r2SCAN+rVV10 run on stannite Cu2MnSnS4 finished: largest spin moment on one atom = 4.281 μB; vs measured: ordered moment 4.28 μB (for Mn, at 2 K, by neutron diffraction, on a single crystal)
DFT (r2SCAN) run on In2GaAlSb4 [Amm2] finished: theoretical smallest direct gap = 0.242 eV
DFT (PBEsol) run on Hf4NiCu [P4/mmm] finished: elastic constant C33 = 182.0 GPa, elastic constant C44 = 70.64 GPa, Poisson's ratio (Hill average) = 0.307, longitudinal speed of sound in a polycrystal = 4.082 km/s, transverse speed of sound in a polycrystal = 2.155 km/s, elastic Debye temperature = 275.2 K
PET-OMAD-S+D3(BJ) (machine-learned potential) run on Co2AsPO8 [P-1] finished: shear modulus (Hill average) = 64.37 GPa, Young's modulus (Hill average) = 155.3 GPa, highest zone-centre vibration of the computed cell = 734.7 cm⁻¹, energy of mixing from CoAsO4 and CoPO4 in the C2/m structure = 4.304 meV/atom, Poisson's ratio (Hill average) = 0.207
DFT (r2SCAN) run on ScZrTaO6 [P42nm], +2.4% biaxial strain in the (001) plane finished: energy relative to the unstrained cell = 15.28 meV/atom, mean in-plane stress, positive in tension = 8.093 GPa
HSE12s run on RhPd3 [I4/mmm], on the lattice of RhCu3 finished: theoretical band gap = 0.00 eV
rVV10 run on Sn2MoS2Se4 [P-3m1] (remark: without LO-TO splitting) finished: highest zone-center phonon frequency = 268 cm-1
hybrid DFT (HSE06) run on LiIn4F5 [I4/m] finished: theoretical band gap = 1.23 eV
DFT (PBEsol) run on RbSnSb [P3m1] finished: lowest optical phonon at the zone centre (negative if imaginary) = 61.67 cm⁻¹
vdW-DF-cx run on ScFeO3 [R-3c] finished: density of states within about 0.2 eV of the Fermi level = 0.545 states/eV per atom, spin polarisation near the Fermi level = -98.31 %, largest spin moment on one atom = 0.873 μB; vs measured: ScFeO3 (R3c): ordered moment 3.71 μB (for Fe, 5 K, neutron powder diffraction)
DFT (r2SCAN) run on Au4CuSi [Cmmm], constrained to the Au4CuGa lattice finished: density of states within about 0.2 eV of the Fermi level = 0.299 states/eV per atom, Drude plasma energy (mean over directions) = 7.186 eV, resistivity times mean free path, ρλ (mean over directions) = 10.12 10⁻¹⁶ Ω m²
PBEsol+D4 run on Al2SSe2 [Imm2] finished: hole mass (harmonic mean over directions) = 1.112 m_e
DFT-LDA run on tetragonal BaO2, uniaxial strain ∥ [110]: -0.75% finished: theoretical band gap = 1.99 eV
r2SCAN+D3(BJ)-ATM+SOC run on SnGe3S8 [C2/m] (remark: doubtful) finished: hole mass (harmonic mean over directions) = 0.622 m_e
DFT (r2SCAN) run on In4AlAs3Sb2 [R3m], -0.75% biaxial strain in the (0001) plane finished: density of states within about 0.2 eV of the Fermi level = 0.030 states/eV per atom, energy relative to the unstrained cell = 1.159 meV/atom, mean in-plane stress, positive in tension = -0.838 GPa
MS-PBEl run on Ti2CoAl3 [R-3m], at p = 8 GPa finished: volume = 14.0 Å³/atom
SCAN+rVV10 run on NbWSe2Te2 [P3m1] finished: density of states within about 0.2 eV of the Fermi level = 0.537 states/eV per atom
B3LYP run on MgCN2 [P6_3/mmc], -3.6% [1-100] uniaxial strain, lateral dimensions fixed finished: theoretical smallest direct gap = 5.670 eV
DFT (PBEsol) run on ZrInAl2 [I-4m2] finished: bulk modulus = 101 GPa
HISS run on CaCoCu2 [R3m] finished: density of states within about 0.2 eV of the Fermi level = 0.344 states/eV per atom, spin polarisation near the Fermi level = -7.30 %, largest spin moment on one atom = 1.953 μB
DFT (r2SCAN) run on TaSi2 [Fddd] finished: longest distance from Ta to its first shell of neighbours = 3.252 Å
DFT-LDA run on Pt8Ga [I4/mmm] finished: density of states within about 0.2 eV of the Fermi level = 0.982 states/eV per atom
DFT (PBEsol) run on BaSBr [Immm] finished: shear modulus (Hill average) = 7.69 GPa, Young's modulus (Hill average) = 20.93 GPa, Poisson's ratio (Hill average) = 0.360, longitudinal speed of sound in a polycrystal = 2.939 km/s, transverse speed of sound in a polycrystal = 1.374 km/s
hybrid DFT (HSE06) run on HfTi2WN4 [Pmm2] finished: theoretical band gap = 0.00 eV